Simulation summary

Y3MoO6 (space group R-3) was studied in PBEsol, where its calculated maximum bandgap in the neighbourhood of the Fermi energy equals 2.783 eV and its calculated E_LUMO − E_HOMO equals 0.823 eV.
Within r2SCAN+D3(BJ)-ATM, InSb2O4Br (space group P4/mmm) is found to have a calculated maximum bandgap in the neighbourhood of the Fermi energy of 1.336 eV and a calculated E_LUMO − E_HOMO of 1.336 eV.
Within HSE06, a neutral Ga vacancy in In2GaPSb2 (space group I-4m2) (30-atom cell) is found to have a calculated maximum bandgap in the neighbourhood of the Fermi energy of 0.270 eV and a calculated E_LUMO − E_HOMO of 0.000 eV.
A neutral missing Sb atom in As1 Ga3 P1 Sb1 (space group #31) (periodic cell with 24 atoms) was studied in HSE06, where its calculated maximum bandgap in the neighbourhood of the Fermi energy equals 0.299 eV and its calculated E_LUMO − E_HOMO equals 0.000 eV.
Within r2SCAN, As at the S position in Ag2 Mg1 S4 Sn1 (space group #111) (1 in every 16 substituted) is found to have a calculated maximum bandgap in the neighbourhood of the Fermi energy of 0.378 eV and a calculated E_LUMO − E_HOMO of 0.378 eV.
As1 Hg3 S3 Se11 Zn12 (space group #8) was studied in optB86b-vdW, where its calculated maximum bandgap in the neighbourhood of the Fermi energy equals 0.300 eV and its calculated E_LUMO − E_HOMO equals 0.000 eV.
Ru substituting for Zr in c-Zr3N4 (space group I-43d) (1 in 12) was studied in RS-DDH+SOC (remark: doubtful), where its calculated maximum bandgap in the neighbourhood of the Fermi energy equals 0.632 eV. In the lab, undoped Zr3N4 (cubic Th3P4 type, I-43d) shows a band gap of 1.6 eV (direct; spectroscopy combined with theory, soft X-ray spectroscopy).
Se at the Te position (site 3 of 6) in Cd2 Mg1 Te6 Zn3 (space group #25) (1 in every 12 substituted) was studied in r2SCAN, where its calculated maximum bandgap in the neighbourhood of the Fermi energy equals 1.574 eV and its calculated E_LUMO − E_HOMO equals 1.574 eV.
Se at the S position in Na1 S2 Sc1 (space group #166) (1 in every 14 substituted) was studied in HSE06, where its calculated maximum bandgap in the neighbourhood of the Fermi energy equals 2.688 eV and its calculated E_LUMO − E_HOMO equals 2.688 eV.
Within WC, Ca at the Hg position in cinnabar-type mercury telluride (16.7% Ca-doped) is found to have a calculated maximum bandgap in the neighbourhood of the Fermi energy of 0.856 eV and a calculated E_LUMO − E_HOMO of 0.856 eV. Experimentally, undoped HgTe (F-43m) has a band gap of 0.0 eV (300 K).
As1 Ge2 N7 Y4 Zn2 (space group #8) (close dopant pair) was studied in HSE06, where its calculated maximum bandgap in the neighbourhood of the Fermi energy equals 1.324 eV and its calculated E_LUMO − E_HOMO equals 1.324 eV.
Within rev-vdW-DF2, a two-dimensional crystal of HfS2 (hafnium disulfide) is found to have a calculated maximum bandgap in the neighbourhood of the Fermi energy of 1.279 eV and a calculated E_LUMO − E_HOMO of 1.279 eV.
As1 Nb1 O4 (space group #7) was studied in HSE06, where its calculated maximum bandgap in the neighbourhood of the Fermi energy equals 3.232 eV and its calculated E_LUMO − E_HOMO equals 3.232 eV.
Ta substituting for Ge in stannite Cu2HgGeS4 (space group I-42m) (1 in 4) was studied in HLE17, where its calculated maximum bandgap in the neighbourhood of the Fermi energy equals 0.649 eV and its calculated E_LUMO − E_HOMO equals 0.000 eV. Experimentally, undoped Cu2HgGeS4 (high-temperature orthorhombic, Pmn21) has a band gap of 1.6 eV.
Within HSE06+D3(BJ), Mg3 N8 Si4 Zn1 (space group #1) is found to have a calculated maximum bandgap in the neighbourhood of the Fermi energy of 5.210 eV and a calculated E_LUMO − E_HOMO of 5.210 eV.
A neutral missing S atom (4-fold site) in Bi2S3 (bismuth sulfide) (space group #2) (periodic cell with 30 atoms) was studied in DD-r2SCANH, where its calculated maximum bandgap in the neighbourhood of the Fermi energy equals 1.325 eV and its calculated E_LUMO − E_HOMO equals 1.325 eV. Experimentally, undoped Bi2S3 (orthorhombic, Pnma) has a band gap of 1.3 eV.
Within HSE06, B at the Si position in chalcopyrite zinc silicon arsenide (1 in every 8 substituted) is found to have a calculated maximum bandgap in the neighbourhood of the Fermi energy of 1.730 eV and a calculated E_LUMO − E_HOMO of 0.000 eV. In the lab, undoped ZnSiAs2 (I-42d) shows a band gap of 1.7 eV.
Within HSE06, Ru at the Ir position in Al1 F6 Ir1 (space group #148) (1 in every 4 substituted) (remark: doubtful) is found to have a calculated maximum bandgap in the neighbourhood of the Fermi energy of 2.835 eV.
Within HSE06, a neutral Sc antisite on the In site in Cd3 In1 O6 Sc1 (space group #160) (periodic cell with 44 atoms) is found to have a calculated maximum bandgap in the neighbourhood of the Fermi energy of 1.949 eV and a calculated E_LUMO − E_HOMO of 1.949 eV.
Within r2SCAN0, Bi at the Se position in Ag2 Ba2 F2 Se1 Te1 (space group #99) (1 in every 4 substituted) is found to have a calculated maximum bandgap in the neighbourhood of the Fermi energy of 1.810 eV, a calculated E_LUMO − E_HOMO of 0.000 eV and a largest local spin magnetic moment μ_spin of 0.273 μB.
Cd at the Tl position (site 1 of 2) in Br4 S1 Tl6 (space group #128) (1 in every 24 substituted) was studied in PBEsol, where its calculated maximum bandgap in the neighbourhood of the Fermi energy equals 0.768 eV and its calculated E_LUMO − E_HOMO equals 0.000 eV.
Within M06-SX, Ga6AlAs4Sb3 (space group P1) is found to have a calculated maximum bandgap in the neighbourhood of the Fermi energy of 1.176 eV and a calculated E_LUMO − E_HOMO of 1.176 eV.
Within PBEsol0, Ba3 Ca1 Se4 (space group #65) is found to have a calculated maximum bandgap in the neighbourhood of the Fermi energy of 3.347 eV and a calculated E_LUMO − E_HOMO of 3.347 eV.
Within mBEEF, Cu1 Ge1 Ir1 S4 (space group #74) is found to have a calculated maximum bandgap in the neighbourhood of the Fermi energy of 0.839 eV and a calculated E_LUMO − E_HOMO of 0.839 eV.
A two-dimensional crystal of Ca2 I6 Mn1 was studied in HSE12s, where its calculated maximum bandgap in the neighbourhood of the Fermi energy equals 4.708 eV, its calculated E_LUMO − E_HOMO equals 4.708 eV and its largest local spin magnetic moment μ_spin equals 4.619 μB.
Within HSE06+D3(BJ), a neutral Se antisite on the Al site in Al1 In1 Se3 (space group #36) (periodic cell with 30 atoms) is found to have a calculated maximum bandgap in the neighbourhood of the Fermi energy of 0.951 eV, a calculated E_LUMO − E_HOMO of 0.951 eV, a net μ_spin per cell of 1 μB and a largest local spin magnetic moment μ_spin of 0.346 μB.
Within HSE06, a neutral Mo antisite on the S site (site 2 of 2) in Mo2 S2 Se1 Te1 (space group #160) (periodic cell with 24 atoms) is found to have a calculated maximum bandgap in the neighbourhood of the Fermi energy of 0.599 eV and a calculated E_LUMO − E_HOMO of 0.000 eV.
N substituting for O (site 1 of 3) in FeSeO4 (space group Pmn21) (6.25% N) was studied in r2SCAN+rVV10 (remark: not the ground state), where its calculated maximum bandgap in the neighbourhood of the Fermi energy equals 0.888 eV and its calculated E_LUMO − E_HOMO equals 0.050 eV.
Within r2SCAN, a neutral Mo self-interstitial in Mo1 O8 Si1 Y2 (space group #5) (periodic cell with 24 atoms) (remark: doubtful: the moment doesn't fit the electron count, so bands are partly filled on this k-mesh) is found to have a calculated maximum bandgap in the neighbourhood of the Fermi energy of 1.391 eV and a calculated E_LUMO − E_HOMO of 0.000 eV.
Zr at the Te position in β-tellurium trioxide (1 in every 8 substituted) was studied in HSE06, where its calculated maximum bandgap in the neighbourhood of the Fermi energy equals 2.366 eV, its calculated E_LUMO − E_HOMO equals 0.000 eV, its net μ_spin per cell equals 2 μB and its largest local spin magnetic moment μ_spin equals 0.171 μB. In experiments on undoped TeO3 (VF3-type rhombohedral (phase I, beta-TeO3), R-3c), the band gap is 3.25 eV (powder).
Within r2SCAN, a neutral Mg antisite on the Zn site (site 2 of 7) in Mg1 S7 Te1 Zn7 (space group #1) (periodic cell with 32 atoms) is found to have a calculated maximum bandgap in the neighbourhood of the Fermi energy of 1.678 eV and a calculated E_LUMO − E_HOMO of 1.678 eV.
Within vdW-DF-cx, a neutral missing Br atom in HgC4N2H4Br2 (space group #12) (periodic cell with 26 atoms) is found to have a calculated maximum bandgap in the neighbourhood of the Fermi energy of 1.075 eV and a calculated E_LUMO − E_HOMO of 0.068 eV.